Simulation summary

We ran SCAN on Pt(S)^× (next to 1 Hf and 2 Pt) in HfPtS2Se2 [#6] (24-atom cell, from the pure elements) (remark: doubtful: it includes the strain energy of another functional's geometry) and found that its E_f is 1.51 eV.
We ran PET-OMAD-S (machine-learned potential) on a (1 0 0)-oriented Ta5NbC6 surface [#12] (9.4 Å film) and found that its surface formation energy is 3.48 J m-2.
We ran rev-vdW-DF2 on an ultrathin sheet of CdPTe3 [#148] (2 layers) and found that its mean nearest-neighbor separation is 2.544 Å, its vertical distance between the top and bottom atoms is 10.69 Å and its average layer-to-layer distance is 6.944 Å.
We ran PET-OMat-S (machine-learned potential) on the (110) surface of stishovite (SiO2) [P42/mnm] (8.9 Å film) and found that its surface formation energy is 1.18 J m-2. When SiO2 (phase not stated) is measured, the mean surface energy is 0.307 J/m² (silica).
We ran PBEsol on the (100) surface of rutile VO2 [P42/mnm] (9.1 Å film) and found that its N(E) within ~0.2 eV of E_F is 0.420 states/eV per atom, its spin polarisation near the Fermi level is 87.76 % and its largest single-site spin moment (m_max) is 1.340 μB.
When willemite-II silicon nitride [#220] is calculated with LDA, the calculated largest E_g near the Fermi energy is 3.902 eV and the calculated gap between the highest occupied and lowest unoccupied levels is 3.902 eV. Experiment gives Si3N4 (amorphous) a band gap of 5.0 eV (approximate value).
We ran PBE on Si6C3SnGe2 [Cm] and found that its calculated Vickers hardness (empirical relation) is 10.91 GPa, its v_L (polycrystal) is 7.158 km/s, its S-wave velocity of the polycrystalline material is 4.336 km/s and its Debye temperature Θ_D from the average sound velocity is 556.3 K.
We ran PBE+D3(BJ) on ordered AlSb0.25P0.75 [#215] and found that its V/N is 22.3 Å3/atom.
When PbGeSi8 [#8] is calculated with PBE, the V/N is 22.4 Å3/atom.
We ran PBE on a (1 0 0)-oriented FeB-type titanium monosilicide surface [#62] (6.5 Å film) and found that its workfunction is 2.97 eV.
We ran revPBE on L10 FeNi [#123] and found that its total magnetic moment per atom is 1.66 Bohr magnetons per atom. Measurements on Fe0.5Ni0.5 (alloy, Fm-3m) find a saturation moment per atom of 1.56 μB (single crystal, 300 K, disordered, volume magnetization).
When an ultrathin sheet of ordered H2Mg0.5Cd0.5O2 [#12] (2 layers) is calculated with PBE, the electron affinity χ is 1.56 eV.
We ran PBEsol on a (0 1 0)-oriented ordered Cd0.25Hg0.25Zn0.5S surface [#8] (7.9 Å film) and found that its electron affinity χ is 4.22 eV.
When ordered In0.25Ga0.75Se0.25S0.75 [#156] is calculated with PBE+D3(BJ), the calculated band gap E_g is 1.14 eV.
When a (0 1 0)-oriented indium monotelluride surface [#12] (6.7 Å film) is calculated with PBE+D3(BJ), the E_vac − E_VBM is 4.75 eV.
When the (001) surface of AlSc2N3 [Immm] (13.9 Å film) is calculated with PBE, the mean nearest-neighbor separation is 2.108 Å, the film thickness t from the outermost nuclear positions is 12.09 Å and the closest atom–atom distance is 1.978 Å.
When Ga7Al7Sb2As12 [#1] (close pair) is calculated with PET-OMat-S+D3(BJ) (machine-learned potential), the pair interaction energy (negative = attractive) is 0.116 eV.
We ran PBE on a (0 1 0)-oriented disilicon dinitride oxide surface [#36] (11.1 Å film) and found that its E_vac − E_VBM is 6.59 eV.
When an ultrathin sheet of In6TeS5 is calculated with RPBE (remark: doubtful), the electron affinity χ is 4.04 eV.
We ran PBEsol on the (100) surface of PdAu3 [I4/mmm] (6.1 Å film) and found that its surface formation energy is 1.42 J m-2.
We ran WC on a (1 1 0)-oriented zinc-blende gallium nitride surface (8.1 Å film) and found that its E_vac − E_VBM is 5.71 eV. In experiments on GaN (P63mc), the ionisation energy is 7.5 eV (p-type; sum of electron affinity and band gap).
We ran PET-MAD-S 1.6+D3(BJ) (machine-learned potential) on the (110) surface of zinc-blende GaSb [F-43m] (8.8 Å film) and found that its surface formation energy is 0.69 J m-2.
When a (1 1 0)-oriented Fe2CoAl surface [#123] (3.9 Å film) is calculated with MACE-MPA-0 (machine-learned potential), the surface formation energy is 1.90 J m-2.
We ran HSE06@PBE on a sheet of GaTe [R3m] (2 layers) and found that its calculated direct band gap is 1.901 eV. In the lab, GaTe (P63/mmc) shows a smallest direct gap of 1.45 eV (film, optical transmission).